Simulation summary

Formula & Symmetry & Theory & Mean atomic volume [A^3/atom] & observed \\
\hline
HgZnSSe & Cm & vdW-DF-C09 & 24.5 & - \\
YRhZn4 & F-43m & PET-OMat-S (machine-learned potential) & 15.9 & - \\
fcc Ir & Fm-3m & LDA & 13.8 & volume = 14.15 Å³/atom (diffraction) \\
ordered Ta$_{0.5}$Nb$_{1.5}$C & Pmn2$_1$ & PET-OMat-S (machine-learned potential) & 14.2 & - \\